Computed values

DFT-r2SCAN gives lithium beryllium phosphide (LiBeP) [P4/nmm] a volume of 13.1 Å³ per atom. Experimentally, it has a volume of 13.15 Å³/atom (diffraction).
DFT-r2SCAN gives RbAgHfTe3 [P21/m] an electronic permittivity by r2SCAN of 8.42.